Computed values

1. HfMoN2 (space group Pnnm, No. 58), +0.5% uniaxial deformation along [010]: DFT (PBEsol) electronic density of states near the Fermi level (within about 0.2 eV) 0.414 states/eV per atom, strain energy 0.453 meV atom⁻¹, σ_uniaxial (tensile > 0) 3.155 GPa
2. Ni3AgCuIn (space group P-6m2, No. 187), under an applied pressure of 10 GPa: DFT (r2SCAN) electronic density of states near the Fermi level (within about 0.2 eV) 0.563 states/eV per atom
3. NaInB2C2 (space group P-3m1), at 3 GPa: DFT (PBE) electronic density of states near the Fermi level (within about 0.2 eV) 0.217 states/eV per atom
4. Be3PbS2Se2 (space group R3m): DFT (PBE) electronic density of states near the Fermi level (within about 0.2 eV) 0.149 states/eV per atom
5. Bi2RuVO6 (space group P4/mmm): PBEsol+U+D3(BJ) (remark: doubtful) electronic density of states near the Fermi level (within about 0.2 eV) 0.426 states/eV per atom, spin polarization P close to the Fermi level 65.86 %, maximum atom-resolved spin moment 1.259 μ_B
6. EuSnN2 (space group P3m1, No. 156): DFT (r2SCAN) (remark: doubtful: the average over energy may be far from the value at the Fermi level itself, and can even change the other way) electronic density of states near the Fermi level (within about 0.2 eV) 0.645 states/eV per atom
7. HfNi2Sb (space group P6_3/mmc, No. 194): DFT (r2SCAN) electronic density of states near the Fermi level (within about 0.2 eV) 0.653 states/eV per atom
8. molybdenum diphosphide (space group C2/m, No. 12): rVV10 electronic density of states near the Fermi level (within about 0.2 eV) 0.230 states/eV per atom
9. ordered CoGa0.5Al0.5 (space group P4/mmm, No. 123): DFT (PBEsol) electronic density of states near the Fermi level (within about 0.2 eV) 0.506 states/eV per atom, ⟨vF⟩ 2.618 10⁵ m/s
10. Ge2SiC (space group P-4m2, No. 115), ε_biax = -2% in the (001) plane: revPBE+D3(BJ) electronic density of states near the Fermi level (within about 0.2 eV) 0.051 states/eV per atom, strain energy 8.705 meV atom⁻¹, mean in-plane stress σ∥ (positive = tensile) -4.433 GPa
11. Ni2PdIn3 (space group Cmmm, No. 65), under an applied pressure of 12 GPa: DFT (r2SCAN) electronic density of states near the Fermi level (within about 0.2 eV) 0.425 states/eV per atom
12. Ru2GeSi (space group P4/mmm), +2% biaxial strain in the (110) plane: revTPSS electronic density of states near the Fermi level (within about 0.2 eV) 0.171 states/eV per atom, ⟨vF⟩ 7.479 10⁵ m/s
13. FeB-type zirconium monogermanide: DFT (LDA) electronic density of states near the Fermi level (within about 0.2 eV) 0.232 states/eV per atom
14. simple cubic elemental bismuth (space group Pm-3m, No. 221): DFT (r2SCAN) electronic density of states near the Fermi level (within about 0.2 eV) 0.534 states/eV per atom, ⟨vF⟩ 17.61 10⁵ m/s, Hill shear modulus 20.15 GPa, isotropic Young's modulus in the Voigt–Reuss–Hill (VRH) scheme 53.35 GPa, C11 129.8 GPa, C12 10.81 GPa [experimental value: Bi (R-3m): Young's modulus = 32 GPa (in tension); Bi (rhombohedral, R-3m): shear modulus = 12.411 GPa]
15. O'3-NaNiO2 (space group C2/m), -2.4% biaxial strain in the (001) plane: DFT (PBEsol) electronic density of states near the Fermi level (within about 0.2 eV) 0.256 states/eV per atom, ⟨vF⟩ 1.418 10⁵ m/s, spin polarization P close to the Fermi level 90.96 %, maximum atom-resolved spin moment 0.700 μ_B, strain energy 10.99 meV atom⁻¹, mean in-plane stress σ∥ (positive = tensile) -7.586 GPa [experimental value: unstrained NaNiO2 (monoclinic Jahn-Teller distorted layered structure, C2/m): ordered moment = 1 μB (powder, for Ni, neutron diffraction)]
16. NiAl2 (space group P-3m1): DFT (LDA) electronic density of states near the Fermi level (within about 0.2 eV) 0.419 states/eV per atom